BP, slab model of the (110) surface, thickness ≈ 8 Å by LDA => theoretical minimum vertical band gap 0.999 eV
zinc blende AlN (110), slab thickness = 9.3 Å by PBEsol => ionization potential (IP) 5.73 eV; vs experimental value: AlN (P63mc): ionisation energy 9.5 eV (air-exposed epitaxial film, unchanged after sputter and anneal, synchrotron ARUPS)
Ta3VO10 (No. 6) by RPBE (remark: doubtful: it includes the strain energy of another functional's geometry) => heat of formation -2.47 eV/atom
HfZr2CN2 (010) (No. 44), slab thickness = 9.1 Å by PBE => N(E) within ~0.2 eV of EF 0.217 states/eV per atom
fcc Zr (001), slab thickness = 11.3 Å by PBE => γ_surf 1.40 J m-2; vs experimental value: Zr (α (hcp), P63/mmc): mean surface energy 1.9 J/m²
HfZrAl6 (No. 63) by r2SCAN => volume per atom 17.0 Å^3/atom
hcp Re (11-20), slab thickness = 12.4 Å by PBEsol => N(E) within ~0.2 eV of EF 0.846 states/eV per atom
Na2HfWO6 (No. 148) by HSEsol => theoretical band gap 3.48 eV
TbLaTe6 (No. 38), two-dimensional (2D) nanosheet, 2 ML by PBE+D3(BJ) (remark: not the ground state; doubtful: the cells may be in different spin or electronic states, so their differences needn't come from the stated change) => N(E) within ~0.2 eV of EF 0.800 states/eV per atom, spin polarization near the Fermi level -66.23 %
Bi3SbSe3Te3 (Pm), sheet, 2 layers by PBE+D3(BJ) (remark: doubtful) => ionization potential (IP) 5.49 eV
MoPBr (No. 160), two-dimensional (2D) nanosheet, 4 ML by PBE+D3(BJ) (remark: doubtful) => electron work function 3.59 eV
TiRuV4W2O20 (No. 6) by r2SCAN => heat of formation -2.23 eV/atom
GaAlNAs (11-20) (No. 156), slab thickness = 5.3 Å by PBEsol => electron affinity 4.21 eV
MgZnO2 (No. 156) by PBEsol => theoretical band gap 1.72 eV; vs experimental value: MgZnO2 (alloy, P63mc): band gap 4.5 eV (film)
HfZr3O8 (No. 121), neutral oxygen vacancy (next to 1 Hf and 1 Zr), 24-atom simulation cell, with respect to the elemental phases by revTPSS (remark: doubtful: it includes the strain energy of another functional's geometry) => formation energy E_f 6.07 eV
yellow TlI, two-dimensional (2D) nanosheet, 4 ML by HSE06@PBE => electron affinity 2.81 eV; vs experimental value: TlI (Cmcm): electron affinity 3 eV
BaSrSi2N4 (No. 36) by PET-MAD-S 1.6 (machine-learned potential) => K0 104 GPa
Ni3Sn (0001) (No. 194), slab thickness = 6.3 Å by PBE (remark: doubtful) => N(E) within ~0.2 eV of EF 1.035 states/eV per atom
Al4P2AsSb (Cm), (010) surface, 4.1 Å film by PBE => electron affinity 3.69 eV
Zr2Ti2S5Se3, two-dimensional (2D) nanosheet by PBEsol => heat of formation -1.34 eV/atom
Ga3Al3As3Bi2Sb (No. 8) by PET-OMat-S (machine-learned potential) => volume per atom 27.7 Å^3/atom
ZrNBr (No. 59), two-dimensional (2D) nanosheet, 3 ML by LDA => electron effective mass m* 0.29 mₑ
Mn (No. 225) by PBEsol => theoretical band gap 0.00 eV; vs experimental value: Mn (phase not stated): band gap 0 eV (a metal, no gap)
HfZrTiN3 (010) (No. 44), slab thickness = 6.7 Å by PBEsol (remark: doubtful: it includes the strain energy of another functional's geometry) => γ_surf 1.61 J m-2
WMoSTe3 (No. 26) by MS2 (remark: doubtful: it includes the strain energy of another functional's geometry) => heat of formation -0.35 eV/atom
InN (No. 216) by r2SCAN (remark: doubtful) => vL (polycrystal) 5.487 km s⁻¹, polycrystalline transverse sound velocity 2.696 km s⁻¹, θD from elastic constants 360.6 K; vs experimental value: InN (wurtzite, P63mc): Debye temperature 660 K (calorimetric, calorimetry)
TiCrP (P-62m), As substituting for P (6-fold site), 11.1% As by r2SCAN => N(E) within ~0.4 eV of EF 0.615 states/eV per atom
Au5Sn (R32) by PBEsol => unit-cell edge length a 5.079 angstrom, cell length c 14.39 angstrom; vs experimental value: a = 5.092, c = 14.333 Å (diffraction)
SnGeSe2 (No. 26), two-dimensional (2D) nanosheet, 2 ML by PBE (remark: doubtful) => ionization potential (IP) 4.72 eV
CuPt-type Ga2AsSb, neutral antimony antisite on the gallium site (next to 3 As and 1 Sb), 28-atom simulation cell by PBE => N(E) within ~0.4 eV of EF 0.094 states/eV per atom
TiNiGe2 (010) (No. 31), slab thickness = 11.8 Å by PBE => γ_surf 1.05 J m-2
Hf2PS2Cl, two-dimensional (2D) nanosheet by PBE (remark: doubtful) => ionization potential (IP) 5.30 eV